Experiment gives unstrained Cs2MnS2 (Ibam) a volume of 33.54 Å³/atom (diffraction). Within PET-OMat-S+D3(BJ) (machine-learned potential), Cs2MnS2 (space group Ibam) (+1.5% uniaxial strain along [001]) is found to have a cell volume per atom of 32.6 Å3/atom.